Compound & Symmetry & System & observed & Theory & Remark & Result \\
\hline
SiWO$_{4}$ & Cmmm & - & - & revTPSS & - & density of states within about 0.2 eV of the Fermi level 0.217 states/eV per atom \\
Hg$_{3}$Zn$_{2}$SeTe$_{4}$ & R3m & -1.5% biaxial strain parallel to (0001), zero out-of-plane strain & - & Stillinger-Weber (force field) & - & energy relative to the unstrained cell 4.536 meV/atom; mean in-plane stress, positive in tension -1.611 GPa \\
ZrMoSe3Te & P3m1 & -2.4% biaxial strain in the (0001) plane, other dimensions held & - & optB88-vdW & - & density of states within about 0.2 eV of the Fermi level 0.507 states/eV per atom; energy relative to the unstrained cell 11.98 meV/atom; mean in-plane stress, positive in tension -3.101 GPa \\
Cs2LiInCl6 & R-3m & +0.8% biaxial strain in the (0001) plane & - & DFT (PBEsol) & - & mean electron mass 0.72 m_e \\
Li$_{6}$PBi & P$\bar{6}$m2 & +1.5% equibiaxial strain in (0001) & - & PBE0 & - & calculated band gap 1.43 eV \\
ZnCdNi$_{4}$O$_{8}$ (zinc cadmium nickel oxide) & F$\bar{4}$3m & - & - & DFT-LDA & - & volume 9.9 Å³/atom \\
cementite (iron carbide) & Pnma & - & saturation moment per atom 1.2 μB (cementite, 291 K, average per Fe atom at 18 C) & DFT (PBE) & - & net moment 1.41 μB/atom \\
Ca$_{4}$ZnO$_{5}$ (calcium zinc oxide) & I4/mmm & ε_[001] = +3%, uniaxial & - & DFT (PBEsol) & - & calculated smallest direct gap 2.301 eV \\
Hg$_{6}$S$_{3}$Se$_{2}$Te & P3m1 & - & - & PET-MAD-S 1.6 (machine-learned potential) & - & energy of formation -0.21 eV/atom \\
GeSi$_{2}$ & Cm & ε_[010] = +1.6%, uniaxial & - & DFT (PBE) & - & volume 23.5 Å³/atom \\
MgZrInC (magnesium zirconium indium carbide) & P$\bar{6}$m2 & - & - & SevenNet-l3i5 (machine-learned potential) & without LO-TO splitting & top optical phonon 496 cm-1 \\
high quartz (silicon dioxide) & - & - & - & PBE+D3 & - & energy relative to the C2221 structure -0.21 meV/atom \\
WC-type NbN & P-6m2 & -0.5% uniaxial strain along [0001] & unstrained NbN (P-6m2): volume 10.44 Å³/atom (diffraction) & DFT (PBE) & - & volume 11.1 Å³/atom \\
YScGa2N4 & Cm & on the lattice of YScAl2N4 & - & r2SCAN meta-GGA & - & hole mass (harmonic mean over directions) 0.646 m_e \\
Mn$_{2}$AlSb (manganese aluminum antimonide) & P2$_{1}$ & ε_[001] = -1%, uniaxial & - & DFT (PBE) & - & net moment 1.04 μB/atom \\
STO & Imma & ε_[100] = -1.5%, uniaxial & - & DFT (PBEsol) & - & energy relative to the unstrained cell 2.550 meV/atom; uniaxial stress, positive in tension -4.338 GPa \\
GeBi$_{3}$SbTe$_{7}$ & P3m1 & - & - & HSE06@PBE & doubtful: the step to a band edge, which was taken from another method's bands, may not hold here & calculated band gap 0.58 eV \\
TaNO & C2/m & - & - & r2SCAN meta-GGA & doubtful & hole mass (harmonic mean over directions) 1.144 m_e \\
LaCu$_{2}$Si$_{2}$ (lanthanum copper silicide) & I4/mmm & ε_[110] = +4.5%, uniaxial & - & DFT (PBEsol) & - & volume 16.9 Å³/atom \\
Pd$_{3}$Nb$_{2}$Te$_{8}$ (palladium niobium telluride) & Pbam & - & - & r²SCAN+rVV10 & doubtful: the gap is so narrow that the bands may be inverted & hole mass (harmonic mean over directions) 0.553 m_e \\
Ga6O & R-3m & - & - & DFT (PBEsol) & - & volume 20.4 Å³/atom \\
B2 MgSc & Pm$\bar{3}$m & - & - & r²SCAN+rVV10 & without LO-TO splitting & top optical phonon 272 cm-1 \\
Mn$_{3}$Ge (manganese germanide) & Pm$\bar{3}$m & - & - & MACE-MPA-0 (machine-learned potential) & - & energy of formation -0.10 eV/atom \\
Mg10ZnAs & Amm2 & - & - & DFT (PBEsol) & - & density 2.537 g/cm³; mean distance to the nearest neighbour 2.990 Å; lattice constant a 10.04 Å; lattice constant b 3.177 Å; lattice constant c 15.73 Å; mean distance from the Zn site to its 12 nearest neighbours 3.035 Å \\
MgMnO$_{2}$ (magnesium manganese oxide) & R$\bar{3}$m & - & - & SCAN & not the ground state & net moment 1.25 μB/atom \\
spinel zinc thiochromite & - & using the ZnAl$_{2}$S$_{4}$ cell parameters & - & HSE06 hybrid DFT & - & largest spin moment on one atom 3.093 μB \\
CaMnSe$_{3}$ (calcium manganese selenide) & I4/m & +0.75% equibiaxial strain in (110) & - & DFT (PBE) & not the ground state & volume 22.7 Å³/atom \\
Pt2Si & I4/mmm & +1% biaxial strain in the (001) plane & unstrained Pt2Si (I4/mmm): volume 15.49 Å³/atom (diffraction) & r2SCAN meta-GGA & - & volume 15.6 Å³/atom \\
LaLuAl$_{2}$O$_{6}$ (lanthanum lutetium aluminum oxide) & R32 & +1.2% equibiaxial strain in (0001) & - & DFT (PBEsol) & - & lattice constant a 5.348 Å; lattice constant c 12.72 Å; density 7.330 g/cm³; mean distance to the nearest neighbour 1.985 Å; shortest distance from La to its first shell of neighbours 2.378 Å; longest distance from La to its first shell of neighbours 2.378 Å \\
copper monoselenide & P4$_{2}$/mmc & - & CuSe (hexagonal CuSe, P63/mmc): highest zone-centre phonon 262 cm⁻¹ (powder, micro-Raman spectroscopy) & DFT (PBEsol) & without LO-TO splitting & top optical phonon 254 cm-1 \\
α-PbO2-type SnO2 & Pbcn & - & SnO2 (cassiterite, P42/mnm): refractive index 2.04 (at 589 nm, mean over polarisations); SnO2 (rutile, P42/mnm): electronic permittivity 3.92 (low temperature) & DFT-LDA & doubtful & mean electronic relative permittivity 4.888; long-wavelength refractive index (mean over directions) 2.211 \\
Li$_{2}$CoMn$_{3}$O$_{8}$ (lithium cobalt manganese oxide) & R$\bar{3}$m & ε_[11$\bar{2}$0] = +1%, uniaxial & - & DFT (PBE) & - & net moment 0.57 μB/atom \\